formula	symmetry	functional	remark	enthalpy of formation [eV per atom]	lab value
Pt5Se4	P21/c	LAK	-	-0.36	formation enthalpy = -265.4 kJ/mol (298 K)
CsBi₄Te₆	C2/m, monoclinic	SCAN	-	-0.34	-
GdRh₂Si₂	I4/mmm, tetragonal	BLYP	-	-0.97	-
V₅Si₃	I4/mcm, tetragonal	revPBE	-	-0.57	formation enthalpy = -462.2 kJ/mol (tetragonal)
Ba₃Er₂P₄S₁₆	Pbcn, orthorhombic	HSE06	-	-1.32	-
monoclinic GeP	C2/m, monoclinic	BEEF-vdW, with its ensemble's spread	-	-0.02	formation enthalpy = -21 kJ/mol, or -0.11 eV/atom (298.15 K)
TlTaS₃	Pnma, orthorhombic	vdW-DF-cx	-	-0.84	-
BaCu₂GeS₄	P3₁21, trigonal	vdW-DF-cx	-	-0.88	-
YCu2	Imma	SCAN	-	-0.30	-
beta-GeS₂	-	PBE+D3	-	-0.33	formation enthalpy = -125 kJ/mol (at 298 K, by fluorine bomb calorimetry)
brownmillerite Sr₂Co₂O₅	Ima2, orthorhombic	vdW-DF3-opt2	-	-2.01	-
calcite-type GaBO3	R-3c	B3LYP	-	-2.30	-
CdI2-type TiCl₂	P3̄m1, trigonal	BLYP	it relaxed far from the starting structure	-1.52	formation enthalpy = -504 kJ/mol (298 K)
Bi6Cu3S10I	Pnma	PBE	-	-0.32	-
Rb₂Zn₃(SeO₃)₄	P2₁/c, monoclinic	optB86b-vdW	-	-1.30	-
rock-salt SrO	Fm-3m	r²SCAN	-	-2.98	formation enthalpy = -592 kJ/mol, or -3.068 eV/atom (NaCl type, 298 K)
KBaB5O9	P21/c	HSE06+D3	-	-2.70	-
β-Ti₃Au	Pm3̄n, cubic	HSEsol	-	-0.38	-
CsIO₃	R3m, rhombohedral	revTPSS	-	-0.95	CsIO3 (phase not stated): formation enthalpy = -526.3 kJ/mol (298 K)
β-SrCN₂	-	PBEsol	-	-0.89	SrCN2 (phase not stated): formation enthalpy = -72.5 kcal/mol, or -0.786 eV/atom (298 K)
Ba4Ga4SnSe12	P-421c	MS2	-	-1.26	-
half-Heusler NbFeSb	-	vdW-DF3-opt2	-	-0.35	-
perovskite EuMnO₃	-	r²SCAN+U	-	-2.73	-
Tl₂Hg₃Se₄	C2/c, monoclinic	revPBE+D3	-	-0.24	-
bixbyite Lu₂O₃	-	r²SCANh	-	-3.88	formation enthalpy = -448.9 kcal/mol (body-centred cubic, 298.15 K)
Pb₂Nb₂O₃(SeO₃)₄	C2/c, monoclinic	r²SCAN+D4	-	-1.62	-
chalcopyrite CuInS₂	I4̄2d, tetragonal	r²SCAN	-	-0.64	formation enthalpy = -221.7 kJ/mol
SrGa2O4	P21/c	r²SCANh	-	-2.48	-
cubic perovskite CsSnCl₃	-	rev-vdW-DF2	-	-1.61	-
Tm₂S₃	Ia3̄, cubic	PBE0	-	-2.34	-
δ-AuSn	P6₃/mmc, hexagonal	revPBE	-	-0.17	formation enthalpy = -30.5 kJ/mol, or -0.158 eV/atom (hexagonal, 298 K)
orthorhombic ZnGeN₂	-	optB88-vdW	-	-0.30	-